{"formula": "B4CaNi4", "sg": "P42/n", "xc": "r2SCAN meta-GGA", "cell volume per atom [Å³/atom]": 10}
{"formula": "Ga4HgSb4Te", "sg": "R3m", "xc": "r2SCANh", "theoretical lowest direct bandgap [eV]": 0.60, "crystallographic density Dx [g/cm³]": 6.10, "energy above the lowest-energy combination of other phases [meV atom⁻¹]": 6}
{"formula": "CdI2-type PdTe2", "lab value": "band gap = 0 eV (a metal, no gap)", "xc": "r2SCAN+rVV10", "theoretical E_gap [eV]": 0.0}
{"formula": "Ag2BeSe4Si", "sg": "I-4", "case": "(110)-oriented surface", "xc": "r2SCAN meta-GGA", "surface energy σ [J m-2]": 0.5}
{"formula": "ordered Mg0.0625Zn0.9375O", "sg": "Cm", "xc": "B3LYP", "theoretical E_gap [eV]": 2.9}
{"formula": "AsCaFeO5", "sg": "P212121", "case": "(010)-oriented surface", "xc": "r2SCAN+U", "surface energy σ [J m-2]": 0.7}
{"formula": "Mg2N3P", "sg": "Cmc21", "lab value": "optical gap = 5.0 eV (at an unstated temperature, by diffuse reflectance spectroscopy)", "xc": "HSE06 hybrid DFT", "theoretical E_gap [eV]": 5.1}
{"formula": "HoO6Y3", "sg": "Ia-3", "case": "(111)-oriented surface", "xc": "r2SCAN+rVV10", "remark": "4f levels left out", "semilocal ionization energy [eV]": 6.25, "electron affinity Eea calculated with a semilocal XC functional [eV]": 1.73}